Simulation summary

r2SCAN predicts that Sc18CO6N11 (space group Pmm2) has a volume of 11.3 Å^3/atom.
r2SCAN+rVV10 predicts that Si5O9(C2O4) (space group C2) has a volume of 21.7 Å^3/atom.
r2SCANh predicts that Cs2RbHf3Ge3SbO16 (space group Cmc2_1) has a volume of 20.9 Å^3/atom.
r2SCAN+U gives NiNb2O6 (space group P42/mnm) a volume of 11.3 Å^3/atom. In the lab, NiNb2O6 (Pbcn) shows a volume of 11.09 Å³/atom (diffraction).
r2SCAN+rVV10 predicts that Pb2TeI2 (space group R-3m) has a volume of 39.1 Å^3/atom.
r2SCAN predicts that Sr5Pd4S (space group P-4m2) has a volume of 27.6 Å^3/atom.
r2SCAN+rVV10 predicts that BeSiS3 (space group C222) has a volume of 17.7 Å^3/atom.
r2SCAN+rVV10 gives Ba6CoSc2Ta3O18 (space group P-6m2) a volume of 13.7 Å^3/atom.
r2SCAN+U predicts that NH4CuSO3 (space group R-3) has a volume of 10.4 Å^3/atom.
r2SCAN predicts that KPbTiTaO6 (space group R3m) has a volume of 12.7 Å^3/atom.
r2SCAN+rVV10 predicts that Sr2LaY2Se4I2 (space group R-3m) has a volume of 30.2 Å^3/atom.
r2SCAN gives HgGe6SiSb2 (space group I-4m2) a volume of 25.9 Å^3/atom.
r2SCAN gives the copper tungsten oxide Cu2WO4 (space group R-3) a volume of 13.7 Å^3/atom. Experiment gives Cu2WO4 (P1) a volume of 12.58 Å³/atom (diffraction).
r2SCAN gives LaYTi2O5S2 (space group I4mm) a volume of 15.5 Å^3/atom.
r2SCAN gives the copper niobium oxide CuNb3O8 (space group Ibam) a volume of 11.3 Å^3/atom. Experimentally, CuNb3O8 (P21/c) has a volume of 11.67 Å³/atom (diffraction).
r2SCAN+rVV10 gives the rubidium calcium tin telluride Rb2CaSnTe4 (space group I-42m) a volume of 37.3 Å^3/atom.
r2SCAN+rVV10 predicts that TaOCl2 (space group C2/m) has a volume of 19.9 Å^3/atom.
r2SCAN predicts that the uranium silicide USi3 (space group Pm-3m) has a volume of 16.3 Å^3/atom. In the lab, USi3 (Pm-3m) shows a volume of 16.36 Å³/atom (diffraction).
r2SCAN gives HfGeBr6 (space group R3) a volume of 33.1 Å^3/atom.
r2SCAN predicts that AlGe2Si2As (space group Imm2) has a volume of 21.9 Å^3/atom.
r2SCAN predicts that the gadolinium hafnium oxide Gd2HfO5 (space group Cmcm) has a volume of 16.0 Å^3/atom.
r2SCAN+rVV10 predicts that the lanthanum bismuth telluride La3Bi2Te3 (space group P6_3/mcm) has a volume of 33.0 Å^3/atom.
r2SCAN predicts that K4TeO5 (space group P-1) has a volume of 16.7 Å^3/atom.
r2SCAN gives Pb3NiNb3SbO13 (space group Cc) a volume of 14.1 Å^3/atom.
r2SCAN+rVV10 gives AgCuHgZnBr6 (space group C2) a volume of 27.2 Å^3/atom.
r2SCAN gives the hafnium titanium niobium nitride HfTi3NbN5 (space group Cm) a volume of 10.2 Å^3/atom.
r2SCAN+D4 predicts that 1T-ZrTe2 (space group P-3m1) has a volume of 31.5 Å^3/atom.
r2SCAN gives HgZnGeS4 (space group I-4) a volume of 22.4 Å^3/atom.
r2SCAN+rVV10 gives the barium phosphide Ba5P4 (space group Cmce) a volume of 32.3 Å^3/atom. In the lab, Ba5P4 (Pnma) shows a volume of 32.10 Å³/atom (diffraction).
r2SCAN gives the scandium iron gallium arsenide Sc6Fe16Ga7As (space group Fm-3m) a volume of 14.8 Å^3/atom.
HSE06 gives the beryllium molybdenum nitride Be3MoN4 (space group P-43m) a volume of 8.8 Å^3/atom.
r2SCAN gives the vanadium gallium carbide V5Ga2C3 (space group R-3m) a volume of 11.2 Å^3/atom.